Calculated properties

Q: What does PBEsol give for orthorhombic BaHfS₃ [Cmmm]?
A: The average volume per atom is 24.1 Å³ per atom.

Task: estimate the PBEsol result for monoclinic Sr₂Sc₃InO₈ [Cm].
Answer: theoretical Eg 3.01 eV

Q: What does PBEsol give for trigonal LaHfNbO₆ [P-31c]?
A: The low-frequency dielectric constant is 30.0.

Q: What does r2SCAN give for tetragonal In₂SnPb [I-4m2] (-2% uniaxial strain along [010]) (remark: doubtful)?
A: The mean magnitude of the group velocity on the Fermi surface is 10.07 10⁵ m/s.

Q: What does SevenNet-l3i5+D3(BJ) (machine-learned potential) give for hexagonal LiSrSb [P6₃/mmc]?
A: The bulk modulus B0 is 38 GPa.

Task: estimate the r2SCAN result for monoclinic RbVOBr₂Cl₂ [C2].
Answer: VRH shear modulus G 4.56 GPa, modulus of elasticity (Hill average) 11.52 GPa, Γ-point frequency of the computational cell's topmost phonon branch 1052 1/cm, E_mix (ref. RbVOBr₄ and RbVOCl₄, both C2) 6.550 meV per atom, Voigt-Reuss-Hill Poisson ratio ν_VRH 0.264 and longitudinal sound velocity vl (polycrystalline) 2.110 km/s

Experiment gives Ba2BiTaO6 (R-3) a band gap of 3.2 eV (film, 40 nm, optical absorption).
Task: estimate the HSEsol result for monoclinic Ba₂BiTaO₆ (-1% uniaxial strain along [001]).
Answer: theoretical direct gap Eg,dir 3.533 eV

Q: What does PBEsol give for InGaAlN3 [Cm] (remark: doubtful)?
A: The low-frequency dielectric constant is 10.9.

Q: What does PBEsol give for 2H-GaP (+1.2% biaxial strain in the (10-10) plane)?
A: The strain energy is 2.909 meV per atom and the mean in-plane stress (negative in compression) is 2.154 GPa.

Task: estimate the PBEsol result for TaNbWSi6 [Fmm2].
Answer: bulk modulus B0 202 GPa

Task: estimate the mBEEF result for cubic NbVMn₂ [Fm-3m].
Answer: average volume per atom 12.9 Å³ per atom

Q: What does TPSS give for TaTi5C3 [P31m] (remark: doubtful: it includes the strain energy of another functional's geometry)?
A: The ΔHf is -0.68 eV atom⁻¹.

Task: estimate the HSE06 result for cubic PdSn₂ [Fm-3m] (+1.5% uniaxial strain along [001]) (remark: doubtful: the k-mesh, or the interpolation on it, may be too coarse; without LO-TO splitting).
Answer: top zone-centre optical mode 140 1/cm

Task: estimate the r2SCAN result for rhombohedral Sr₂Rh₃Zn [R-3m].
Answer: average volume per atom 19.1 Å³ per atom

When Sn0.125Ge0.875 (alloy, diamond cubic, biaxially strained, Fd-3m) is measured, the highest zone-centre phonon is 291.1 cm⁻¹ (film, 300 K, Raman spectroscopy).
Task: estimate the r2SCAN result for tetragonal ordered Sn₀.₁₂₅Ge₀.₈₇₅ [I-42m] (remark: without LO-TO splitting).
Answer: top zone-centre optical mode 284 1/cm

Q: What does PBEsol give for monoclinic BaHBrCl [Pm] (at 1 GPa)?
A: The average volume per atom is 25.1 Å³ per atom.

Q: What does r2SCAN give for orthorhombic Ge₂N₂O [Imm2] (-0.8% biaxial strain in the (001) plane)?
A: The cell parameter a is 3.046 angstrom, the b is 9.157 angstrom, the lattice parameter c is 4.905 angstrom, the density is 4.595 g/cm3, the average nearest-neighbor distance ⟨dNN⟩ is 1.786 angstrom and the minimum distance from Ge to its nearest neighbors is 1.761 angstrom.

Q: What does r2SCAN give for Ti3Fe2Zn [P4/mmm]?
A: The average volume per atom is 13.5 Å³ per atom.

Task: estimate the PET-OMat-S (machine-learned potential) result for monoclinic Rb₂KInI₄ [P2/m].
Answer: Debye temperature from elastic constants 106.5 K

Task: estimate the PBEsol result for SrAu2Sn [R-3m].
Answer: ρλ figure of merit for basal-plane transport 10.79 10⁻¹⁶ Ω m², Voigt-Reuss-Hill Poisson ratio ν_VRH 0.325, longitudinal sound velocity vl (polycrystalline) 2.799 km/s, transverse sound velocity vt of the polycrystalline aggregate 1.426 km/s and Debye temperature from elastic constants 163.2 K

Task: estimate the PET-OMat-S (machine-learned potential) result for monoclinic ordered NaInSe₀.₅Te₁.₅ [C2].
Answer: average volume per atom 37.6 Å³ per atom

Q: What does SG4 give for Ru2PtIn [I4/mmm]?
A: The ΔHf is 0.12 eV atom⁻¹.

Task: estimate the HSE06 result for tetragonal TiNbAu [P4/nmm].
Answer: bulk modulus B0 162 GPa

Q: What does r2SCAN give for rhombohedral Zr₃Mo₃N₄ [R32]?
A: The average volume per atom is 12.7 Å³ per atom.